Experimentally, CdK4P2 (R-3m) has a = 5.681 Å (single crystal, single-crystal X-ray diffraction).
Q: What does DFT-PBEsol give for CdK4P2 [R-3m]?
A: The D_calc is 2.234 g cm⁻³, the nearest-neighbor distance averaged over all atoms is 2.893 angstrom, the a is 5.629 angstrom, the unit-cell edge length c is 26.87 angstrom and the average nearest-neighbor distance at the 2-coordinate Cd site is 2.390 angstrom.

Q: What does DFT-PBE give for AsGa5P4 [I-4m2]?
A: The D_calc is 4.250 g cm⁻³, the nearest-neighbor distance averaged over all atoms is 2.398 angstrom, the a is 3.927 angstrom, the unit-cell edge length c is 27.75 angstrom and the average nearest-neighbor distance at the 4-coordinate Ga site is 2.404 angstrom.

Task: estimate the DFT-PBE result for Cd2SSe [P4/mmm].
Answer: D_calc 6.248 g cm⁻³, nearest-neighbor distance averaged over all atoms 2.815 angstrom, a 3.981 angstrom, unit-cell edge length c 5.633 angstrom and average nearest-neighbor distance at the 6-coordinate Cd site 2.815 angstrom

Task: estimate the PBE+D3(BJ) result for SeTeZr [Pm].
Answer: D_calc 6.091 g cm⁻³, nearest-neighbor distance averaged over all atoms 2.749 angstrom, a 6.590 angstrom, b 3.792 angstrom, unit-cell edge length c 13.10 angstrom and angle β between the conventional lattice vectors a and c 97.39 °

Q: What does DFT-PBE give for Sr2MnReSb4 [I-4m2]?
A: The D_calc is 6.971 g cm⁻³, the nearest-neighbor distance averaged over all atoms is 2.957 angstrom, the a is 4.311 angstrom, the unit-cell edge length c is 23.17 angstrom and the average first-shell bond length around the Sb site is 3.064 angstrom.

Task: estimate the DFT-PBEsol result for LiTi2N3 [Cmcm].
Answer: D_calc 3.654 g cm⁻³, nearest-neighbor distance averaged over all atoms 1.933 angstrom, a 10.29 angstrom, b 6.227 angstrom, unit-cell edge length c 4.107 angstrom and average nearest-neighbor distance at the 4-coordinate Ti site 1.972 angstrom

In experiments on MoC (hexagonal), the density is 8.8 g/cm³ (theoretical (fully dense), approximate).
Q: What does DFT-PBE give for MoC [P63/mmc]?
A: The D_calc is 8.533 g cm⁻³, the nearest-neighbor distance averaged over all atoms is 2.207 angstrom, the a is 2.914 angstrom, the unit-cell edge length c is 5.712 angstrom and the average nearest-neighbor distance at the 6-coordinate C site is 2.207 angstrom.

Experiment gives H2Sr (distorted PbCl2 type, Pnma) a density of 3.27 g/cm³.
Task: estimate the DFT-PBE result for H2Sr [Fm-3m].
Answer: D_calc 2.943 g cm⁻³, nearest-neighbor distance averaged over all atoms 2.542 angstrom, a 5.870 angstrom and average nearest-neighbor distance at the 4-coordinate H site 2.542 angstrom

Task: estimate the DFT-PBE result for GeSnO4 [P21/c].
Answer: D_calc 6.351 g cm⁻³, nearest-neighbor distance averaged over all atoms 1.936 angstrom, a 5.540 angstrom, b 4.694 angstrom, unit-cell edge length c 5.555 angstrom and angle β between the conventional lattice vectors a and c 112.5 °

Q: What does rev-vdW-DF2 give for PtReS4 [P2/m]?
A: The D_calc is 7.814 g cm⁻³, the nearest-neighbor distance averaged over all atoms is 2.394 angstrom, the a is 5.123 angstrom, the b is 3.339 angstrom, the unit-cell edge length c is 6.334 angstrom and the angle β between the conventional lattice vectors a and c is 92.22 °.

Q: What does DFT-PBEsol give for ScTaP2 [P-3m1]?
A: The D_calc is 7.048 g cm⁻³ and the nearest-neighbor distance averaged over all atoms is 2.527 angstrom.

Task: estimate the DFT-PBE result for Cu3Pt [Fm-3m].
Answer: D_calc 12.28 g cm⁻³, nearest-neighbor distance averaged over all atoms 2.568 angstrom, a 5.931 angstrom and average nearest-neighbor distance at the 8-coordinate Pt site 2.568 angstrom